Relaxed structures from a DFT study of Sc on Ge's site in GeO2 (P42/mnm)

They can include metastable forms and reference structures, such as a clean host or a free molecule. Learned potentials proposed many of the starting structures, and made any amorphous part.

A periodic cell (Ge31O64Sc, charge -1), relaxed in r2SCAN with forces of up to 0.28 eV/Å left:
96
Lattice="0 8.8233 -5.7402 8.8233 0 -5.7402 -8.8233 0 -5.7402" pbc="T T T"
O 0.904 7.917 -15.648
O -1.36 7.466 -14.343
O 0.854 3.554 -12.921
O -0.859 5.271 -12.912
Ge -2.206 6.619 -12.916
Ge 2.21 6.614 -12.913
O -3.555 7.964 -12.912
O 0.862 7.961 -12.896
O 5.27 7.969 -12.92
O -1.346 3.057 -11.482
Ge -0.003 4.402 -11.482
O 1.351 5.75 -11.482
O -3.065 5.759 -11.482
O -5.77 7.48 -11.482
O -1.351 7.475 -11.482
O 3.073 7.473 -11.482
O -3.554 3.554 -10.05
O -5.27 5.272 -10.051
O -0.86 5.271 -10.051
Ge 2.21 6.614 -10.051
O -3.555 7.964 -10.052
O 0.861 7.962 -10.068
Ge -2.203 2.204 -10.028
Ge 2.225 2.227 -10.046
O 0.854 3.553 -10.043
O 5.268 3.555 -10.043
O 3.554 5.271 -10.043
Ge -6.621 6.621 -10.028
Ge -2.206 6.619 -10.047
Ge 6.598 6.599 -10.045
O 5.269 7.969 -10.043
O -0.906 0.907 -9.909
Ge -0.001 0.001 -8.59
O -3.102 1.371 -8.593
O 1.359 1.359 -8.603
O 5.721 1.372 -8.63
O -5.753 3.073 -8.619
O -1.372 3.104 -8.593
O 3.07 3.073 -8.605
O 7.451 3.103 -8.63
Ge -4.412 4.413 -8.613
Ge -0.001 4.413 -8.612
Ge 4.411 4.413 -8.611
O -7.452 5.721 -8.593
O 1.372 5.721 -8.631
O -3.072 5.752 -8.618
O 5.751 5.752 -8.605
O -5.722 7.453 -8.593
O -1.36 7.466 -8.621
O 3.101 7.453 -8.631
O 0.904 7.917 -7.315
O -5.27 0.857 -7.181
O -0.863 0.864 -7.156
O 3.554 0.861 -7.172
Ge -6.598 2.227 -7.177
Ge -2.211 2.212 -7.173
Ge 2.205 2.206 -7.176
Ge 6.62 2.204 -7.195
O -3.556 3.555 -7.18
O 0.858 3.554 -7.173
O 5.269 3.554 -7.173
O -5.269 5.271 -7.18
O -0.855 5.272 -7.181
O 3.554 5.271 -7.173
Ge -2.226 6.599 -7.178
Ge 2.203 6.621 -7.195
Ge -4.423 -0.001 -5.742
Ge 0 0.001 -5.742
Ge 4.421 0.003 -5.742
O 1.349 1.35 -5.742
O 5.767 1.347 -5.741
O -7.394 1.43 -5.742
O -3.074 1.353 -5.742
O -5.727 3.099 -5.741
O -1.353 3.075 -5.742
O 3.064 3.067 -5.742
Ge -4.412 4.413 -5.741
Ge 0.002 4.422 -5.742
Ge 4.411 4.412 -5.741
O -3.097 5.727 -5.742
O 1.346 5.768 -5.742
O -1.431 7.396 -5.741
O -5.271 0.857 -4.303
O -0.863 0.864 -4.328
O 3.553 0.861 -4.311
Ge -2.211 2.212 -4.31
Ge 2.205 2.206 -4.308
O 0.858 3.554 -4.311
O -0.855 5.272 -4.303
Ge -4.412 0.001 -2.872
Ge -0.001 0.001 -2.893
Ge 4.411 0.001 -2.871
O 1.359 1.36 -2.88
Ge -0.001 4.412 -2.872
O -0.906 0.907 -1.574
Sc 0.001 0 -0.001

A periodic cell (Ge31O64Sc, charge +1), relaxed in r2SCAN with forces of up to 0.29 eV/Å left:
96
Lattice="0 8.8233 -5.7402 8.8233 0 -5.7402 -8.8233 0 -5.7402" pbc="T T T"
O 1.085 8.312 -15.839
O 1.309 5.85 -14.411
O -1.29 7.452 -14.388
O 0.872 3.498 -12.93
O -0.832 5.258 -12.922
Ge -2.176 6.632 -12.927
Ge 2.195 6.632 -12.933
O 5.288 7.945 -12.914
O -3.527 7.99 -12.927
O 0.857 7.99 -12.927
O 2.937 2.927 -11.472
O -1.327 3.042 -11.486
Ge -4.401 4.444 -11.505
Ge 0.011 4.392 -11.482
Ge 4.368 4.397 -11.481
O 1.341 5.744 -11.504
O 5.682 5.704 -11.492
O -3.044 5.767 -11.499
O -5.706 7.467 -11.503
O -1.323 7.467 -11.491
O 3.073 7.457 -11.498
Ge 4.427 8.811 -11.483
O 1.451 0.707 -10.918
O 0.845 3.466 -10.054
O 5.202 3.528 -10.056
O -3.546 3.572 -10.075
O -0.844 5.248 -10.053
O 3.502 5.228 -10.059
O -5.244 5.264 -10.056
Ge -6.503 6.599 -10.075
Ge -2.18 6.614 -10.059
Ge 2.2 6.609 -10.064
O 0.873 7.96 -10.082
Ge -2.243 2.243 -10.015
Ge 6.56 6.553 -10.045
O -3.528 7.952 -10.044
O 5.276 7.956 -10.041
O -0.95 0.938 -9.851
Ge 2.239 2.155 -9.92
O -5.71 3.092 -8.695
O 7.414 3.163 -8.656
Ge 0.017 8.805 -8.66
O -3.142 1.397 -8.584
O 5.753 1.374 -8.62
O -1.398 3.118 -8.575
O 3.068 3.075 -8.568
Ge -4.383 4.422 -8.621
Ge 0.008 4.394 -8.608
Ge 4.388 4.423 -8.611
O -3.069 5.737 -8.63
O 1.347 5.739 -8.637
O 5.745 5.755 -8.595
O -5.72 7.465 -8.612
O -1.357 7.46 -8.614
O 3.081 7.461 -8.638
Ge 4.406 8.817 -8.617
Ge -0.055 0.095 -8.536
O 1.335 1.384 -8.493
Ge -6.509 2.276 -7.321
O 0.854 7.974 -7.258
O -5.322 0.841 -7.157
O 3.582 0.863 -7.16
Ge -2.234 2.224 -7.16
Ge 6.602 2.268 -7.218
O -3.625 3.525 -7.162
O 0.875 3.58 -7.152
O 5.255 3.565 -7.177
O -5.339 5.212 -7.194
O -0.858 5.263 -7.186
O 3.529 5.283 -7.179
Ge -2.237 6.546 -7.19
Ge 2.16 6.664 -7.202
O -0.906 0.875 -7.119
Ge 2.229 2.225 -7.128
Sc 8.437 0.091 -5.825
O 5.856 1.291 -5.756
Ge -4.386 0.001 -5.726
Ge -0.001 0.008 -5.738
O -3.082 1.359 -5.737
O 1.35 1.352 -5.736
O -1.369 3.089 -5.741
O 3.087 3.081 -5.734
Ge -0.005 4.434 -5.742
O 1.323 5.84 -5.719
O -1.436 7.308 -5.733
O -5.183 0.88 -4.254
O -0.85 0.869 -4.332
O 3.572 0.862 -4.326
Ge -2.21 2.217 -4.314
Ge 2.214 2.205 -4.344
O 0.876 3.573 -4.312
O -0.877 5.263 -4.316
Ge -4.36 0 -2.853
O 1.401 1.35 -2.899
Ge -0.009 4.421 -2.896
O -0.843 1.042 -1.687

A periodic cell (Ge77O156Sc, charge -1), relaxed in r2SCAN:
234
Lattice="0 13.235 2.8701 -13.235 0 2.8701 8.8233 4.4117 11.4803" pbc="T T T"
Sc 0.001 0 0
O -5.274 0.859 1.434
O -0.859 5.274 1.434
Ge -2.199 2.199 1.455
O -0.901 0.901 1.571
O -11.802 1.432 2.87
O -7.477 1.351 2.871
O -3.106 1.375 2.895
O 1.363 1.363 2.877
O -10.124 3.111 2.87
O -5.758 3.064 2.872
O -1.375 3.106 2.895
Ge -8.808 4.427 2.87
Ge -4.409 4.41 2.871
Ge -0.005 4.416 2.875
O -7.471 5.764 2.87
O -3.064 5.758 2.872
O 1.349 5.761 2.871
O -5.764 7.471 2.87
O -1.351 7.478 2.871
Ge -4.427 8.808 2.87
Ge 0.001 8.831 2.87
O -3.111 10.124 2.87
O -1.433 11.803 2.871
O -9.666 0.865 4.314
Ge -11.002 2.234 4.305
Ge -6.62 2.208 4.308
Ge -2.208 2.207 4.313
Ge 2.206 2.206 4.304
O -12.372 3.569 4.315
O -7.949 3.568 4.311
O -3.559 3.559 4.313
O 0.859 3.559 4.309
O -9.669 5.288 4.31
O -5.273 5.274 4.304
O -0.854 5.283 4.312
Ge -11.029 6.619 4.305
Ge -6.621 6.62 4.308
Ge -2.207 6.62 4.308
Ge 2.204 6.621 4.305
O -3.568 7.949 4.312
O -7.967 7.967 4.306
O 0.857 7.963 4.304
O -9.683 9.683 4.304
O -5.288 9.669 4.31
O -0.864 9.667 4.314
Ge -6.619 11.029 4.305
Ge -2.235 11.002 4.306
O -3.57 12.372 4.315
O 0.9 12.333 4.441
O -10.158 3.078 5.748
O -5.758 3.064 5.743
O -1.349 3.07 5.746
O 3.066 3.065 5.738
Ge -8.819 4.419 5.742
Ge -4.415 4.415 5.738
Ge 0.001 4.415 5.741
O -7.476 5.764 5.742
O -3.064 5.759 5.743
O 1.347 5.762 5.74
O -10.173 7.481 5.741
O -5.764 7.476 5.742
O -1.35 7.477 5.745
O 3.062 7.477 5.741
Ge -8.829 8.829 5.74
Ge -4.419 8.819 5.742
Ge 0.004 8.821 5.744
O -11.895 10.182 5.739
O -7.481 10.173 5.741
O -3.078 10.158 5.748
O -10.183 11.896 5.739
O -5.761 11.886 5.742
O -1.363 11.873 5.748
Ge -8.831 13.234 5.74
Ge -4.417 13.24 5.745
O 1.374 10.13 5.764
Ge 0 13.236 5.767
Ge -6.619 2.206 7.178
Ge -2.206 2.206 7.175
O -7.962 3.558 7.176
O -3.554 3.554 7.168
O 0.861 3.555 7.174
O 5.265 3.553 7.171
O -9.681 5.276 7.176
O -5.274 5.274 7.168
O -0.857 5.273 7.176
O 3.542 5.265 7.169
Ge -6.622 6.622 7.177
Ge -2.206 6.619 7.178
Ge 2.205 6.617 7.175
O -7.969 7.969 7.174
O -3.558 7.962 7.176
O 0.853 7.953 7.182
O -9.684 9.684 7.175
O -5.276 9.682 7.176
O -0.859 9.677 7.18
O 3.557 9.678 7.184
Ge -11.036 11.036 7.194
Ge -6.621 11.032 7.175
Ge -2.206 11.03 7.175
Ge 2.207 11.027 7.182
O -7.963 12.378 7.175
O -3.56 12.376 7.179
O 0.86 12.374 7.206
O -5.283 14.089 7.183
O -0.86 14.096 7.206
O -5.76 3.063 8.606
O -1.342 3.063 8.604
O 3.065 3.062 8.606
Ge -8.825 4.413 8.609
Ge -4.412 4.412 8.597
Ge 0.003 4.412 8.608
Ge 4.409 4.416 8.606
O -7.482 5.763 8.605
O -3.063 5.76 8.606
O 1.35 5.759 8.61
O 5.719 5.786 8.586
O -5.763 7.482 8.604
O -1.347 7.477 8.613
O 3.066 7.474 8.61
Ge -8.829 8.828 8.61
Ge -4.413 8.825 8.608
Ge 0.001 8.821 8.612
Ge 4.417 8.819 8.61
O -7.478 10.173 8.611
O -3.065 10.17 8.608
O 1.351 10.165 8.616
O -10.131 11.861 8.634
O -5.761 11.888 8.61
O -1.349 11.887 8.615
O 3.07 11.884 8.616
Ge -8.821 13.231 8.614
Ge -4.415 13.235 8.612
Ge 0 13.234 8.624
Ge 4.413 13.234 8.612
O -7.477 14.585 8.615
O -3.07 14.584 8.617
O 1.349 14.584 8.614
O -3.551 3.551 10.015
O 0.871 3.558 10.038
O -5.272 5.273 10.015
O -0.852 5.271 10.041
O 3.551 5.269 10.046
Ge -6.619 6.62 10.039
Ge -2.205 6.617 10.046
Ge 2.21 6.615 10.045
Ge 6.625 6.611 10.027
O -7.968 7.969 10.036
O -3.553 7.97 10.041
O 0.864 7.965 10.044
O 5.273 7.963 10.045
O -5.264 9.693 10.039
O -0.854 9.685 10.044
O 3.558 9.678 10.046
Ge -6.617 11.03 10.045
Ge -2.206 11.028 10.043
Ge 2.211 11.025 10.044
O -3.555 12.374 10.044
O 5.269 12.371 10.045
O -9.677 14.094 10.049
O -5.272 14.092 10.047
O 3.55 14.089 10.044
Ge 2.207 15.441 10.043
O -7.954 12.382 10.052
O 0.862 12.373 10.053
O -0.858 14.093 10.052
Ge -4.412 4.412 11.454
Ge 0.005 4.406 11.476
Ge 4.419 4.413 11.481
O -3.049 5.774 11.473
O 1.349 5.76 11.479
O 5.771 5.751 11.481
O -5.786 7.517 11.457
O -1.334 7.489 11.472
O 3.07 7.474 11.479
O 7.484 7.465 11.481
Ge -4.416 8.826 11.476
Ge 0.008 8.828 11.479
Ge 4.417 8.818 11.48
O -7.474 10.17 11.48
O -3.062 10.17 11.476
O 1.353 10.171 11.478
O 5.761 10.166 11.479
O -5.759 11.885 11.481
O -1.348 11.888 11.478
O 3.064 11.883 11.478
Ge -4.412 13.232 11.479
Ge 0.003 13.232 11.483
Ge 4.408 13.228 11.479
O -7.477 14.582 11.483
O -3.063 14.577 11.474
O 1.347 14.583 11.477
O 5.746 14.568 11.473
O -5.312 5.313 12.78
O -0.842 5.275 12.906
Ge -2.177 6.645 12.915
Ge 2.207 6.618 12.915
O -3.547 7.98 12.907
O 0.876 7.978 12.91
O 5.271 7.964 12.916
O -5.269 9.684 12.916
O -0.844 9.698 12.909
O 3.555 9.68 12.915
Ge -6.615 11.026 12.916
Ge -2.205 11.027 12.913
Ge 2.209 11.027 12.912
Ge 6.618 11.028 12.915
O -3.558 12.364 12.908
O 0.862 12.373 12.917
O 5.257 12.359 12.911
O -5.271 14.087 12.912
O -0.853 14.088 12.908
O 3.537 14.079 12.909
O 7.96 14.078 12.906
Ge -6.618 15.441 12.917
Ge -2.204 15.44 12.907
Ge 2.208 15.439 12.913
Ge 6.59 15.413 12.916
O 5.255 16.782 12.907
O -3.06 10.169 14.349
O -5.76 11.886 14.349
O -1.348 11.889 14.349
Ge -4.406 13.231 14.346
Ge -0.002 13.237 14.35
O -3.037 14.541 14.325
O 1.346 14.583 14.349
O -5.774 16.284 14.344
O -1.306 16.272 14.325
O 3.065 16.296 14.35
Ge -4.413 8.816 14.351
O -3.511 16.745 15.649
O -3.553 12.373 15.787
Ge -2.212 15.447 15.765
O 0.862 16.788 15.787

A periodic cell (Ge31O64Sc, charge -1), relaxed in HSE06 with forces of up to 0.26 eV/Å left:
96
Lattice="0 8.8233 -5.7402 8.8233 0 -5.7402 -8.8233 0 -5.7402" pbc="T T T"
O 0.896 7.926 -15.648
O -1.369 7.457 -14.345
O 0.85 3.558 -12.921
O -0.857 5.264 -12.912
Ge -2.206 6.619 -12.915
Ge 2.21 6.614 -12.914
O -3.562 7.968 -12.912
O 0.855 7.968 -12.895
O 5.264 7.973 -12.921
O -1.347 3.045 -11.482
Ge -0.003 4.402 -11.482
O -3.062 5.762 -11.482
O 1.357 5.756 -11.481
O -5.781 7.479 -11.482
O -1.355 7.47 -11.482
O 3.067 7.468 -11.482
Ge -4.423 8.822 -11.482
Ge 2.226 2.228 -10.055
O -3.557 3.556 -10.051
O -5.268 5.269 -10.051
O -0.857 5.264 -10.052
Ge 6.596 6.598 -10.055
O -3.562 7.967 -10.051
O 0.855 7.968 -10.069
Ge -2.197 2.197 -10.024
O 0.849 3.558 -10.043
O 5.264 3.559 -10.041
O 3.558 5.266 -10.042
Ge -6.627 6.628 -10.023
Ge -2.206 6.619 -10.049
Ge 2.21 6.614 -10.049
O 5.265 7.973 -10.042
O -0.897 0.899 -9.908
Ge -0.001 0.001 -8.589
O -3.096 1.373 -8.592
O 1.367 1.368 -8.605
O 5.727 1.373 -8.632
O -5.758 3.068 -8.615
O -1.374 3.097 -8.591
O 3.065 3.068 -8.609
O 7.45 3.098 -8.632
Ge -4.412 4.413 -8.613
Ge -0.001 4.412 -8.612
Ge 4.411 4.413 -8.61
O -7.451 5.728 -8.592
O 1.372 5.727 -8.632
O -3.066 5.758 -8.615
O 5.757 5.758 -8.608
O -5.728 7.452 -8.591
O -1.369 7.457 -8.619
O 3.096 7.453 -8.632
O 0.896 7.926 -7.316
O -5.266 0.852 -7.181
O -0.856 0.858 -7.155
O 3.56 0.858 -7.172
Ge -6.597 2.228 -7.169
Ge -2.211 2.211 -7.173
Ge 2.205 2.206 -7.176
Ge 6.626 2.197 -7.2
O -3.559 3.559 -7.182
O 0.856 3.561 -7.171
O 5.267 3.556 -7.172
O -5.265 5.267 -7.182
O -0.851 5.267 -7.181
O 3.555 5.269 -7.173
Ge -2.228 6.598 -7.168
Ge 2.196 6.628 -7.2
Ge -0.001 0.001 -5.741
Ge 4.422 0.003 -5.742
O 5.779 1.347 -5.742
O -7.394 1.431 -5.742
O -3.068 1.357 -5.741
O 1.355 1.356 -5.742
O -5.723 3.103 -5.742
O -1.358 3.07 -5.741
O 3.06 3.063 -5.741
Ge -4.412 4.413 -5.742
Ge 0.001 4.423 -5.741
Ge 4.411 4.412 -5.742
O -3.102 5.722 -5.742
O 1.346 5.78 -5.742
O -1.43 7.396 -5.742
O -5.266 0.852 -4.303
O -0.856 0.858 -4.329
O 3.56 0.858 -4.312
Ge -2.211 2.211 -4.309
Ge 2.205 2.206 -4.307
O 0.856 3.561 -4.311
O -0.851 5.267 -4.302
Ge -4.412 0.001 -2.872
Ge -0.001 0.001 -2.894
Ge 4.411 0.001 -2.872
O 1.367 1.367 -2.878
Ge 0 4.412 -2.871
O -0.898 0.898 -1.575
Sc 0 0.001 -0.002

A periodic cell (Ge31O64Sc, net moment 1 μB), relaxed in HSE06 with forces of up to 0.15 eV/Å left:
96
Lattice="0 8.8233 -5.7402 8.8233 0 -5.7402 -8.8233 0 -5.7402" pbc="T T T"
O 0.896 7.925 -15.627
O -1.365 7.489 -14.359
Ge 0.062 8.759 -14.261
O 0.843 3.558 -12.919
O -0.859 5.271 -12.915
Ge -2.212 6.623 -12.912
Ge 2.226 6.594 -12.908
O 0.877 7.943 -12.856
O -3.562 7.971 -12.918
O 5.262 7.977 -12.919
O 1.41 1.433 -11.471
O -1.346 3.037 -11.47
Ge 0.003 4.412 -11.482
O 1.363 5.748 -11.478
O -3.07 5.763 -11.485
O 7.387 7.41 -11.471
O -5.795 7.487 -11.486
O -1.358 7.471 -11.483
O 3.072 7.458 -11.479
Ge 0 8.821 -11.464
Ge 4.409 8.817 -11.482
Ge 2.236 2.234 -10.059
O -3.589 3.585 -10.054
O -5.275 5.272 -10.056
O -0.863 5.26 -10.053
Ge -2.215 6.62 -10.051
Ge 2.214 6.607 -10.051
Ge 6.586 6.585 -10.059
O -3.569 7.967 -10.056
O 0.855 7.965 -10.066
Ge -2.294 2.292 -10.043
O 0.85 3.555 -10.046
O 5.269 3.551 -10.044
O 3.566 5.254 -10.045
Ge -6.615 6.613 -10.022
O 5.265 7.97 -10.046
O -0.91 0.908 -9.893
O -3.068 1.357 -8.619
O 1.332 1.362 -8.619
O 5.733 1.366 -8.631
O -5.763 3.074 -8.618
O -1.361 3.067 -8.619
O 3.059 3.058 -8.608
O 7.454 3.089 -8.631
Ge -4.431 4.428 -8.605
Ge 0.008 4.421 -8.618
Ge 4.418 4.403 -8.616
O -7.451 5.728 -8.59
O 1.38 5.719 -8.636
O -3.076 5.759 -8.618
O 5.763 5.761 -8.607
O -5.731 7.448 -8.59
O 3.102 7.441 -8.637
O -1.374 7.461 -8.623
Ge 4.399 8.813 -8.618
O 0.914 7.908 -7.361
O -0.843 0.842 -7.161
O -5.267 0.856 -7.188
O 3.551 0.857 -7.175
Ge -6.607 2.229 -7.178
Ge -2.206 2.203 -7.176
Ge 2.198 2.209 -7.173
Ge 6.635 2.186 -7.204
O -3.555 3.551 -7.196
O 0.849 3.559 -7.178
O 5.268 3.552 -7.171
O -5.262 5.26 -7.173
O -0.858 5.264 -7.188
O 3.555 5.265 -7.184
Ge -2.233 6.604 -7.177
Ge 2.213 6.608 -7.208
Ge 4.396 4.425 -5.758
Sc 0.082 8.737 -5.797
Ge -4.424 0.001 -5.745
O 5.785 1.343 -5.73
O -3.066 1.353 -5.75
O 1.351 1.355 -5.743
O -5.725 3.092 -5.75
O -1.356 3.063 -5.75
O 3.057 3.067 -5.744
Ge -4.404 4.4 -5.743
Ge -0.004 4.422 -5.745
O -3.094 5.72 -5.749
O 1.333 5.793 -5.746
O -5.27 0.854 -4.304
O -0.862 0.86 -4.329
O 3.561 0.861 -4.313
Ge -2.212 2.21 -4.313
Ge 2.201 2.212 -4.309
O 0.853 3.567 -4.316
O -0.856 5.268 -4.304
Ge -4.413 0 -2.874
Ge -0.01 0.007 -2.906
O 1.359 1.371 -2.883
Ge -0.003 4.411 -2.874
O -0.889 0.887 -1.558

A periodic cell (Ge31O64Sc, charge +1), relaxed in HSE06 with forces of up to 0.29 eV/Å left:
96
Lattice="0 8.8233 -5.7402 8.8233 0 -5.7402 -8.8233 0 -5.7402" pbc="T T T"
O 1.075 8.334 -15.818
O 1.328 5.842 -14.413
O -1.304 7.459 -14.382
O 0.876 3.502 -12.937
O -0.825 5.25 -12.927
Ge -2.176 6.632 -12.93
Ge 2.189 6.635 -12.938
O 5.28 7.948 -12.917
O -3.544 7.99 -12.926
O 0.841 8.003 -12.93
O -1.319 3.033 -11.491
Ge 0.016 4.387 -11.485
Ge 4.385 4.418 -11.48
O 1.343 5.749 -11.507
O -3.035 5.768 -11.501
O -5.721 7.474 -11.496
O -1.331 7.464 -11.495
O 3.059 7.456 -11.501
Ge 4.422 8.814 -11.486
O 1.42 0.694 -10.871
O 5.197 3.536 -10.058
O -3.541 3.571 -10.073
O -0.84 5.241 -10.057
O 3.507 5.227 -10.062
O -5.224 5.26 -10.064
Ge -6.481 6.577 -10.073
Ge -2.178 6.618 -10.062
Ge 2.195 6.608 -10.067
O 0.865 7.968 -10.079
Ge -2.238 2.237 -10.015
O 0.844 3.471 -10.048
Ge 6.559 6.558 -10.044
O -3.533 7.954 -10.049
O 5.264 7.957 -10.046
O -0.956 0.93 -9.853
Ge 2.237 2.151 -9.918
O -5.707 3.099 -8.696
O 7.423 3.142 -8.658
Ge 0.016 8.806 -8.655
O -3.133 1.396 -8.581
O 5.758 1.38 -8.624
O -1.402 3.111 -8.571
O 3.065 3.067 -8.572
Ge -4.373 4.426 -8.619
Ge 0.005 4.396 -8.609
Ge 4.388 4.421 -8.614
O -3.064 5.735 -8.628
O 1.353 5.741 -8.637
O 5.753 5.756 -8.603
O -1.363 7.449 -8.62
O -5.723 7.457 -8.616
O 3.074 7.456 -8.641
Ge 4.406 8.815 -8.619
Ge -0.069 0.117 -8.527
O 1.34 1.397 -8.484
Ge -6.492 2.294 -7.329
O 0.85 7.976 -7.274
O -5.319 0.846 -7.166
O 3.586 0.858 -7.161
Ge -2.241 2.227 -7.159
Ge 6.612 2.256 -7.219
O -3.63 3.531 -7.159
O 0.865 3.589 -7.15
O 5.265 3.565 -7.184
O -5.326 5.214 -7.194
O -0.856 5.264 -7.182
O 3.546 5.277 -7.18
Ge -2.24 6.548 -7.194
Ge 2.154 6.674 -7.205
O -0.898 0.881 -7.111
Ge 2.226 2.227 -7.127
Sc 8.457 0.07 -5.815
O 5.854 1.299 -5.755
Ge 4.437 4.436 -5.773
O -3.134 5.706 -5.752
Ge -4.39 0.004 -5.728
Ge -0.001 0.006 -5.733
O -3.081 1.361 -5.736
O 1.358 1.361 -5.733
O -5.907 2.904 -5.735
O -1.38 3.085 -5.74
O 3.079 3.077 -5.735
Ge -0.006 4.433 -5.742
O 1.334 5.847 -5.719
O -1.46 7.315 -5.736
O -0.843 0.861 -4.332
O 3.575 0.858 -4.325
Ge -2.211 2.214 -4.316
Ge 2.212 2.204 -4.346
O 0.869 3.579 -4.316
O -0.869 5.266 -4.318
O -5.183 0.874 -4.248
Ge -4.359 0.002 -2.855
O 1.411 1.375 -2.892
Ge -0.012 4.417 -2.898
O -0.857 1.002 -1.671

A periodic cell (Ge31O64Sc, charge +1), relaxed in DD-RSH-CAM with forces of up to 0.11 eV/Å left:
96
Lattice="0 8.8233 -5.7402 8.8233 0 -5.7402 -8.8233 0 -5.7402" pbc="T T T"
O 1.076 8.357 -15.79
O -1.32 7.46 -14.377
O 0.875 3.514 -12.94
O -0.822 5.248 -12.932
Ge -2.177 6.632 -12.93
Ge 2.19 6.634 -12.939
O -3.554 7.989 -12.926
O 0.835 8.006 -12.93
O 5.273 7.951 -12.921
O -1.323 3.03 -11.495
Ge 0.014 4.386 -11.487
Ge 4.4 4.433 -11.479
O -3.03 5.768 -11.503
O 1.344 5.753 -11.507
O -5.731 7.478 -11.495
O -1.337 7.461 -11.496
O 3.053 7.454 -11.502
Ge 4.422 8.816 -11.486
O 1.415 0.691 -10.833
O 5.196 3.542 -10.059
O -3.54 3.574 -10.073
O -0.837 5.238 -10.056
O 3.513 5.225 -10.064
O -5.211 5.256 -10.067
Ge -6.467 6.563 -10.071
Ge -2.18 6.618 -10.065
Ge 2.196 6.607 -10.068
O 0.86 7.971 -10.081
Ge -2.237 2.233 -10.015
O 0.841 3.479 -10.046
Ge 6.558 6.564 -10.045
O -3.538 7.955 -10.05
O 5.255 7.959 -10.044
O -0.96 0.925 -9.857
Ge 2.236 2.151 -9.912
O -5.707 3.103 -8.699
O 7.43 3.127 -8.658
O -7.482 5.838 -8.672
Ge 0.008 8.807 -8.661
O -3.129 1.396 -8.579
O 5.757 1.382 -8.629
O -1.403 3.106 -8.573
O 3.066 3.065 -8.569
Ge -4.368 4.423 -8.618
Ge 0.003 4.397 -8.61
Ge 4.388 4.419 -8.614
O -3.061 5.737 -8.623
O 1.358 5.743 -8.638
O 5.758 5.761 -8.608
O -5.724 7.449 -8.617
O -1.371 7.44 -8.624
O 3.071 7.452 -8.641
Ge 4.404 8.817 -8.618
Ge -0.07 0.124 -8.526
O 1.338 1.41 -8.475
Ge -6.491 2.3 -7.334
O 0.855 7.975 -7.289
O -5.312 0.846 -7.171
O 3.587 0.853 -7.161
Ge -2.243 2.228 -7.16
Ge 6.614 2.248 -7.22
O -3.631 3.532 -7.157
O 5.268 3.567 -7.186
O -5.315 5.211 -7.19
O -0.855 5.265 -7.182
O 3.558 5.271 -7.181
Ge -2.241 6.553 -7.191
Ge 2.157 6.672 -7.209
O -0.894 0.881 -7.111
Ge 2.224 2.23 -7.124
O 0.86 3.597 -7.147
Sc 8.482 0.048 -5.816
O 5.841 1.317 -5.755
Ge 4.447 4.43 -5.776
O -3.129 5.706 -5.752
Ge -4.391 0.003 -5.729
Ge -0.001 0.002 -5.735
O -3.078 1.363 -5.736
O 1.361 1.365 -5.732
O -5.924 2.886 -5.733
O -1.387 3.081 -5.738
O 3.078 3.075 -5.735
Ge -0.01 4.434 -5.743
O 1.341 5.854 -5.721
O -1.471 7.32 -5.736
O -0.841 0.855 -4.335
O 3.575 0.854 -4.325
Ge -2.213 2.215 -4.316
Ge 2.212 2.204 -4.348
O 0.865 3.587 -4.321
O -0.865 5.267 -4.316
O -5.183 0.869 -4.249
Ge -4.362 0.003 -2.857
O 1.41 1.388 -2.896
Ge -0.012 4.415 -2.898
O -0.869 0.982 -1.669

A periodic cell (Ge31O64Sc, charge -1), relaxed in DD-RSH-CAM:
96
Lattice="0 8.8233 -5.7402 8.8233 0 -5.7402 -8.8233 0 -5.7402" pbc="T T T"
O 0.895 7.928 -15.638
O -1.372 7.453 -14.341
O 0.849 3.564 -12.92
O -0.855 5.259 -12.912
Ge -2.207 6.618 -12.917
Ge 2.211 6.612 -12.912
O -3.567 7.969 -12.912
O 0.852 7.971 -12.892
O 5.259 7.974 -12.92
O -1.344 3.038 -11.482
Ge -0.003 4.403 -11.482
O -3.059 5.766 -11.482
O 1.359 5.759 -11.482
O -5.787 7.482 -11.482
O -1.361 7.464 -11.482
O 3.064 7.465 -11.482
Ge -4.422 8.822 -11.482
O -3.559 3.559 -10.051
O -5.266 5.266 -10.051
O -0.855 5.259 -10.052
Ge 2.211 6.612 -10.052
O -3.567 7.97 -10.051
O 0.852 7.971 -10.071
Ge -2.195 2.195 -10.023
Ge 2.23 2.232 -10.048
O 0.849 3.564 -10.043
O 5.261 3.562 -10.041
O 3.561 5.263 -10.041
Ge -6.63 6.63 -10.023
Ge -2.207 6.618 -10.047
Ge 6.592 6.594 -10.047
O 5.259 7.974 -10.043
O -0.896 0.897 -9.898
Ge -0.001 0.001 -8.583
O -3.089 1.374 -8.591
O 1.371 1.372 -8.601
O 5.734 1.374 -8.632
O -5.758 3.068 -8.617
O -1.374 3.09 -8.591
O 3.066 3.068 -8.606
O 7.45 3.09 -8.632
Ge -4.412 4.413 -8.614
Ge -0.001 4.413 -8.612
Ge 4.411 4.413 -8.61
O -7.451 5.735 -8.591
O 1.373 5.735 -8.632
O -3.067 5.757 -8.617
O 5.756 5.758 -8.606
O -5.735 7.451 -8.591
O -1.372 7.453 -8.623
O 3.088 7.451 -8.632
O 0.895 7.928 -7.326
O -5.26 0.851 -7.18
O -0.853 0.854 -7.152
O 3.565 0.856 -7.172
Ge -6.593 2.232 -7.176
Ge -2.213 2.213 -7.172
Ge 2.206 2.207 -7.176
Ge 6.629 2.195 -7.2
O -3.562 3.562 -7.183
O 0.854 3.567 -7.172
O 5.264 3.559 -7.172
O -5.262 5.263 -7.183
O -0.85 5.261 -7.18
O 3.558 5.266 -7.173
Ge -2.231 6.594 -7.176
Ge 2.194 6.63 -7.2
Ge -0.001 0.001 -5.742
Ge 4.421 0.004 -5.742
O 5.786 1.344 -5.741
O -7.38 1.444 -5.742
O -3.065 1.36 -5.742
O 1.36 1.361 -5.742
O -5.724 3.101 -5.742
O -1.36 3.066 -5.742
O 3.058 3.06 -5.742
Ge -4.412 4.413 -5.742
Ge 0.002 4.422 -5.742
Ge 4.411 4.413 -5.742
O -3.1 5.724 -5.742
O 1.342 5.787 -5.741
O -1.444 7.381 -5.742
O -5.26 0.852 -4.303
O -0.853 0.854 -4.331
O 3.565 0.856 -4.311
Ge -2.212 2.213 -4.311
Ge 2.206 2.207 -4.307
O 0.854 3.567 -4.311
O -0.851 5.261 -4.303
Ge -4.412 0.001 -2.872
Ge 0 0.001 -2.9
Ge 4.411 0.001 -2.871
O 1.371 1.372 -2.882
Ge -0.001 4.413 -2.872
O -0.896 0.897 -1.586
Sc 0 0.001 -0.002
